Simulation summary

Calculations on Cd2CuP2O8 in P-1 with SevenNet-l3i5 (machine-learned potential) yield a mean atomic volume of 13 Å³ per atom. In experiments on it, the volume is 12.51 Å³/atom (295 K, diffraction).

With HSE12s, we obtain for a neutral Al-on-Hf antisite in HfAuAl in P31m (27-atom cell) a density of states within about 0.4 eV of the Fermi energy of 0.248 states/eV per atom.

With DFT-LDA, we obtain for the Ca4ZnAl (110) surface in P4/mmm (5.2 Å film) (remark: doubtful: it includes the strain energy of another functional's geometry) an E_surf of 0.7 J/m^2.

With r²SCAN, we obtain for a substitutional lead impurity at the lithium site (PbLi) (site 2 of 2) in Li3AlGa2O6 in C2/m (1 in 12) a substitution energy of 8.6 eV.

With GGA-PBEsol, we obtain for Zn2OS in I-42d a mean atomic volume of 15 Å³ per atom.

With GGA-PBEsol, we obtain for the Ca2Pd4InSn (10-10) surface in P-3m1 (3.9 Å film) an E_surf of 1.3 J/m^2.

With r2SCAN+D3(BJ), we obtain for a neutral phosphorus-site vacancy (VP) (site 3 of 4) in In3Al3P4Sb2 in P1 (48-atom cell, from the pure elements) (remark: doubtful) a formation enthalpy of 3.2 eV.

Calculations on MgHg3ZnTe5 in R3m with GGA-PBEsol (remark: without LO-TO splitting) yield a top zone-centre optical mode of 263 cm-1.